Computed values

CuZr3Te6 (copper zirconium telluride) [P21/m] / GGA-PBEsol / density: 6.74 g/cm3 / density of states at the Fermi level: 0.27 per eV per atom
clinoenstatite-type MgGeO3 / r²SCAN / calculated band gap: 3.45 eV [observed: MgGeO3 (Pbca): optical gap 5.68 eV (polycrystal, 295 K, diffuse reflectance)]
Ti3Sb [Pm-3n] / r²SCAN / density: 6.15 g/cm3 / decomposition energy ΔEd (compound minus competing phases): -38 meV/atom / density of states at the Fermi level: 0.64 per eV per atom
Mg3Si2Te6 [P-31c] / r2SCAN+rVV10 / orientation-averaged dn/dp: 31.62 10⁻³ per GPa / maximum stress-optic coefficient: 22.03 per TPa / highest AO figure of merit for longitudinal acoustic waves: 105.11 10⁻¹⁵ s³/kg / maximum n⁷p²/(ρv) for Brillouin scattering: 1282 10⁻⁹ m² s/kg